r2SCAN meta-GGA gives Cs2NaScF6 [P4/mmm] a magnetic moment per atom of 0.00 μB per atom.
HSE06 hybrid DFT gives Hf3Ni3SbAs3 [R3c] a computed minimum direct band gap of 1.07 eV.
r2SCAN meta-GGA gives silver gallium telluride [Pna21] a volume per atom of 30.7 Å3/atom. When AgGaTe2 (I-42d) is measured, the volume is 29.51 Å³/atom (diffraction).
r2SCAN meta-GGA predicts that LiYCoH5 [P4/nmm] has a ΔHf of -0.46 eV/atom.